When Hf2TiMoO8 in C2/m is calculated with r²SCAN, the calculated band gap is 0.00 eV.
When Ag4Au5Mn in P2/m is calculated with HSE06 (remark: not the ground state), the calculated band gap is 0.00 eV.
We ran HSE06 on CsAsO2 in P3_121 and found that its calculated band gap is 3.58 eV.
When Zn4As3P5 in P1 (cell parameters taken from Cd4As3P5) is calculated with HSE06, the calculated band gap is 1.95 eV.
When GaAl6Sb4As3 in R3m is calculated with SCAN0, the calculated band gap is 1.77 eV.
We ran GGA-PBEsol on In2GaP2As in Immm (at 20 GPa) and found that its calculated band gap is 0.00 eV.
When SnHg4S5 in P3m1 is calculated with HSE06 (remark: doubtful), the calculated band gap is 0.28 eV.
We ran r²SCAN+rVV10 on Ta5W2 in C2/m and found that its calculated band gap is 0.00 eV.
When LaBr3 in Cmcm (on the lattice of NdBr3) is calculated with rev-vdW-DF2, the calculated band gap is 2.52 eV. When unstrained LaBr3 (P63/m) is measured, the band gap is 5.9 eV.
When MgAlBr6 in Fm-3m is calculated with HSEsol, the calculated band gap is 0.00 eV.
When HgGaBr4 in P-1 (+4.5% (001) biaxial strain, out-of-plane dimension fixed) is calculated with GW (G0W0@PBE), the calculated band gap is 4.32 eV.
When BaLa2O4 in Cmcm (+1.5% axial strain along [100] at fixed cross-section) is calculated with r²SCAN, the calculated band gap is 3.11 eV.
We ran OFR2 on B1 NbC and found that its calculated band gap is 0.00 eV. When it is measured, the band gap is 0 eV (NaCl type, a metal, no gap).
We ran HSE06+D3(BJ) on ZrMo2O8 in C2/m (ε_[001] = -1.6%, uniaxial) and found that its calculated band gap is 4.32 eV.
We ran HSEsol on La3YSc2O9 in P3m1 (cell parameters taken from La3YLu2O9) and found that its calculated band gap is 4.88 eV.
When RhNi3Al4 in P4/mmm is calculated with mBEEF, the calculated band gap is 0.00 eV.
When La4PSbAs2 in Cmmm ((001) biaxial strain, ε = -1.5%) is calculated with HSE06, the calculated band gap is 0.00 eV.
When α-Bi2SeO5 in Aem2 (+5.4% [001]/[100] shear strain) is calculated with LDA, the calculated band gap is 2.87 eV.
When C10H12P2 in P-1 is calculated with HSE06+D3(BJ), the calculated band gap is 3.39 eV.
We ran GAM on HfTiMoPd in P4mm (+3.6% biaxial strain in the (001) plane) and found that its calculated band gap is 0.00 eV.
When BaMo2O5 in C2/m is calculated with r²SCAN, the calculated band gap is 0.00 eV.
We ran r²SCAN on Ba2MgAgAl4 in C2/m and found that its calculated band gap is 0.00 eV.
When WIr2Ga in P4/mmm is calculated with r²SCAN, the calculated band gap is 0.00 eV.
When Pd4AgAu2 in C2/c is calculated with LDA, the calculated band gap is 0.00 eV.
When Sn3GeO8 in Immm is calculated with SCAN, the calculated band gap is 1.56 eV.
When BaSeP2O8 in C2/m (-3% biaxial strain in the (001) plane) is calculated with BEEF-vdW, the calculated band gap is 2.88 eV.
When Pd7Ge2Si2 in P3m1 is calculated with GGA-PBEsol, the calculated band gap is 0.00 eV.
When FeIrPdGa in F-43m is calculated with HSE06, the calculated band gap is 0.00 eV.
We ran CAM-B3LYP on CsCuO in I4/mmm and found that its calculated band gap is 5.48 eV.
When Au3Cu3P2S8 in P1 is calculated with HSE06, the calculated band gap is 2.50 eV.
When V2Se in P4/nmm (ε_[001] = +2.4%, uniaxial) is calculated with PBEsol+DMFT, the calculated band gap is 0.00 eV.
When Cd9Li in Pmmm is calculated with GGA-PBEsol, the calculated band gap is 0.00 eV.